AgCaAs (F-43m, cubic) was studied in DFT (r2SCAN), where its mass density equals 5.312 g/cm^3, its average nearest-neighbor distance ⟨dNN⟩ equals 2.828 Å, its cell length a equals 6.532 Å and its mean distance d_avg of the 4 nearest atoms from the As site equals 2.828 Å.
Within DFT (PBEsol), Ga2MgSiN4 (I-42m, tetragonal) (+3% biaxial strain in the (001) plane, other dimensions held) is found to have a strain energy per atom of 23.64 meV per atom and a direction-averaged in-plane stress σip (positive for tension) of 10.98 GPa.
When unstrained CdTe (F-43m) is measured, the band gap is 1.51 eV (single crystal, 300 K, optical absorption). Within hybrid DFT (HSE06), cinnabar-type CdTe (P3121, trigonal) (+1% uniaxial strain along [1-100], other dimensions held) is found to have a theoretical bandgap energy of 0.84 eV.
CdLiRbTe2 (I-4m2, tetragonal) was studied in DFT (PBEsol) (remark: without LO-TO splitting), where its ω_max(Γ) equals 280 cm-1.
In the lab, unstrained Bi2Se3 (R-3m) shows a volume of 28.38 Å³/atom (diffraction). Bi2Se3 (P21/m) (-1.5% biaxial strain in the (100) plane) was studied in BLYP, where its average volume per atom equals 36.6 A^3/atom.
Within hybrid DFT (HSE06), CuAu3 (Pm-3m, cubic) (-1% biaxial strain in the (110) plane) (remark: without LO-TO splitting) is found to have an ω_max(Γ) of 160 cm-1.
Within MS1, Al5InAsSb5 (P3m1, trigonal) (at 3 GPa) is found to have an average volume per atom of 28.2 A^3/atom.
Within r2SCAN+rVV10, AlCr6Ge (Pm-3, cubic) (remark: doubtful: the reference from which the result counts may be unsound) is found to have a formation energy from the elements of 0.07 eV/atom.
Ge4Si3C (P3m1) was studied in OFR2, where its average volume per atom equals 18.9 A^3/atom.
NiAuFe (I4mm, tetragonal) was studied in DFT (PBEsol), where its average volume per atom equals 13.0 A^3/atom.
KLi2Sb (R3m) was studied in BLYP, where its lowest optical phonon frequency at Γ (imaginary shown as negative) equals 53.21 cm-1.
Within PET-OMat-S (machine-learned potential), ordered Rb0.5K0.5SrSb (P4mm, tetragonal) is found to have an average volume per atom of 45.6 A^3/atom.